rock-salt ScSe (Fm-3m): calculated and measured properties

### Volume
| source | value | notes |
|---|---|---|
| experiment | 20.09 Å³/atom | diffraction |
| DFT-PBEsol | 19.63 Å³/atom | calculated |
| DFT-PBE | 20.58 Å³/atom | calculated |
| TPSS | 20.43 Å³/atom | calculated |
| PBE+D3(BJ) | 19.72 Å³/atom | calculated |
| optB88-vdW | 20.47 Å³/atom | calculated |
| DFT-r2SCAN | 20.35 Å³/atom | calculated |
| DFT-HSE06 | 20.08 Å³/atom | calculated |
| rSCAN | 20.3 Å³/atom | calculated |
| PET-OMAD-S (machine-learned potential) | 19.64 Å³/atom | calculated |
| PBE+SOC | 20.81 Å³/atom | calculated |
| rev-vdW-DF2 | 20.31 Å³/atom | calculated |
| rMS-RPBEl | 20.79 Å³/atom | calculated |
| DFT (LDA) | 19.07 Å³/atom | calculated |
| SCAN | 20.35 Å³/atom | calculated |

### Lattice constant a
| source | value | notes |
|---|---|---|
| experiment | 5.398 Å | NaCl type, 298 K |
| experiment | 5.437 Å | diffraction |
| PBE+D3(BJ) | 5.404 Å | calculated |
| DFT-PBE | 5.482 Å | calculated |
| DFT-r2SCAN | 5.461 Å | calculated |
| DFT-PBEsol | 5.395 Å | calculated |